Calculated properties

When a nanosheet of ZrSnSe<sub>4</sub> (zirconium tin selenide) (fixed ZrSnS<sub>4</sub> cell) is calculated with GGA-PBE, the mean distance to the nearest neighbour is 2.689 Å, the height between the outermost atoms is 3.318 Å and the mean distance from the Se site to its 3 nearest neighbours is 2.704 Å.
We ran GGA-PBE on hexagonal GaP and found that its density is 4.012 g/cm³, its mean distance to the nearest neighbour is 2.381 Å, its lattice constant a is 3.880 Å, its lattice constant c is 6.393 Å and its shortest distance from Ga to another atom is 2.381 Å. Experimentally, GaP (F-43m) has a density of 4.13 g/cm³ (theoretical density). Experimentally, GaP (P63mc) has a = 3.842, c = 6.335 Å (nanostructure, synchrotron X-ray diffraction).
We ran DFT-LDA on Pb<sub>2</sub>HfTiO<sub>6</sub> (lead hafnium titanium oxide) in P4/mmm and found that its calculated band gap is 1.5 eV.
We ran r²SCAN on anti-CdCl2-type Cs<sub>2</sub>O (4 GPa) and found that its hole mass (harmonic mean over directions) is 1.361 m_e.
When CsCl-type TiZn (ε<sub>biax</sub> = +0.8% in the (001) plane) is calculated with GGA-PBEsol, the lowest optical phonon at the zone centre (negative if imaginary) is 231.4 cm⁻¹.
When Pd<sub>2</sub>GeSi in P2<sub>1</sub> is calculated with GGA-PBE, the density of states within about 0.2 eV of the Fermi level is 0.303 states/eV per atom.
When La<sub>2</sub>YLuO<sub>6</sub> (lanthanum yttrium lutetium oxide) in P3m1 (ε<sub>biax</sub> = -3% in the (0001) plane) is calculated with B3LYP, the calculated band gap is 5.3 eV.
When Li2CuN in P3m1 is calculated with r²SCAN, the density of states within about 0.2 eV of the Fermi level is 0.089 states/eV per atom.
When ThWB<sub>4</sub> (thorium tungsten boride) in Cmmm is calculated with GGA-PBEsol, the energy of formation is -0.6 eV per atom.
When Al2GaInSb4 in Cm is calculated with GGA-PBE, the density is 4.759 g/cm³, the mean distance to the nearest neighbour is 2.711 Å, the lattice constant a is 14.84 Å, the lattice constant b is 4.472 Å, the lattice constant c is 7.748 Å and the β of the conventional cell is 100.0 °.
We ran GFN1-xTB (tight binding) on HfGeSi<sub>4</sub>N<sub>8</sub> in R3m (ε<sub>biax</sub> = -2% in the (10-10) plane) (remark: doubtful) and found that its mean electron mass is 2.23 electron masses.
We ran MACE-MPA-0 (machine-learned potential) on Y2Cr2O3S3 in P-4m2 and found that its volume is 17 Å³ per atom.